According to DFT-PBE, the (0001) surface of hcp Co in P63/mmc (8.0 Å film) has an electron work function of 4.95 eV. When it is measured, the work function is 5.1 eV (hcp, (0001) face, 300 K, photoemission).
At the DFT-PBE level, a (100)-oriented surface of PtNiSi₂ (platinum nickel silicide) in Pmn2₁ (7.0 Å film) shows an electron work function of 4.84 eV.
According to PBE+D2, the (110) surface of MoGeSi in I4mm (4.6 Å film) has an electron work function of 4.22 eV.
At the DFT-PBE level, the (100) surface of PtNi6 in C2/m (5.0 Å film) shows an electron work function of 4.16 eV.
According to DFT-PBEsol, a (101) film of TiH2 (about 8 Å thick, with F for the outermost H) has an electron work function of 3.96 eV.
According to DFT-PBE, a (010)-oriented surface of FeTeS in P2₁/c (8.9 Å film) (remark: doubtful) has an electron work function of 4.63 eV.
At the DFT-PBE level, a (110)-oriented surface of MoRu intermetallic in Pm-3m (11.0 Å film) shows an electron work function of 4.75 eV.
According to DFT-PBE, a (11-20)-oriented surface of TaPbSe₂ (tantalum lead selenide) in P-6m2 (3.4 Å film) has an electron work function of 4.31 eV.